Computed values

DFT-PBEsol gives Na<sub>2</sub>InBiBr<sub>6</sub> [R3, no. 146] a volume of 33.2 Å³ per atom.
hybrid DFT (HSE06) predicts that BaPt<sub>2</sub>P [I4<sub>1</sub>/amd, no. 141] has a density of states within about 0.2 eV of the Fermi level of 0.231 states/eV per atom, a shear modulus (Hill average) of 22.34 GPa, a Young's modulus (Hill average) of 61.95 GPa, an elastic constant C11 of 148.2 GPa, an elastic constant C12 of 32.38 GPa and an elastic constant C13 of 68.51 GPa.
PET-OMAD-S (machine-learned potential) gives Ca<sub>3</sub>Mg<sub>2</sub>Au<sub>2</sub>P<sub>4</sub> [P-3m1, no. 164] (+3.6% [0001]/[1-100] shear strain) an energy relative to the unstrained cell of 3.118 meV/atom and a shear stress of 1.334 GPa.
As measured, Fe (Im-3m) has a volume of 11.64 Å³/atom (10 K, diffraction). EAM (force field) gives A15 iron [Pm-3n, no. 223] a volume of 11.7 Å³ per atom.
DFT-PBEsol predicts that MnFeCo<sub>3</sub>Ni<sub>3</sub> [Cccm, no. 66] (ε<sub>biax</sub> = -2% in the (001) plane) has a density of states within about 0.4 eV of the Fermi level of 1.243 states/eV per atom, a spin polarisation near the Fermi level of -2.32 %, a largest spin moment on one atom of 2.598 μB, an energy relative to the unstrained cell of 7.142 meV/atom and a mean in-plane stress, positive in tension of -5.952 GPa.
Experimentally, NiTa2O6 (P42/mnm) has a volume of 11.33 Å³/atom (diffraction). DFT-PBEsol gives nickel tantalate [P-42<sub>1</sub>m, no. 113] a volume of 11.2 Å³ per atom.
DFT-PBEsol predicts that Hg3PbTe4 [P-43m] (remark: without LO-TO splitting) has a top optical phonon of 121 cm⁻¹.
DFT-PBEsol gives Hg<sub>3</sub>S<sub>2</sub>Se [R3m, no. 160] an energy of formation of -0.19 eV per atom.
PBEsol+DMFT gives A15 Cr<sub>3</sub>Ir a largest lasting moment of a d shell in the paramagnet of 0.462 μB, a largest instantaneous moment of a d shell of 2.054 μB and a mass enhancement of the quasiparticles of 1.429.
hybrid DFT (HSE06) predicts that Zn<sub>5</sub>Ir<sub>6</sub>Al [Immm, no. 71] (-2% strain applied along the [100] axis) has a density of states within about 0.4 eV of the Fermi level of 0.368 states/eV per atom, an energy relative to the unstrained cell of 5.320 meV/atom and a uniaxial stress, positive in tension of -6.081 GPa.
PET-OMat-S (machine-learned potential) gives Mn<sub>5</sub>Pt [C2/m, no. 12] a volume of 12.8 Å³ per atom.
DD-r2SCANH predicts that CdSn2O2I2 [C2/m] (on the lattice of CdSn2O2Br2) has a computed smallest direct gap of 2.497 eV.